First-principles data

CeBN2 (No. 167); r2SCAN; average volume per atom 12.6 Å3/atom; vs experiment: CeBN2 (P-1): volume 12.31 Å³/atom (diffraction)
RbCuZnS2 (No. 119); r2SCAN+rVV10; average volume per atom 20.5 Å3/atom
NaSr4SnSe4 (No. 81); r2SCAN; average volume per atom 30.9 Å3/atom
Mg6B14O25(PO4)Cl (F23); r2SCAN; average volume per atom 9.0 Å3/atom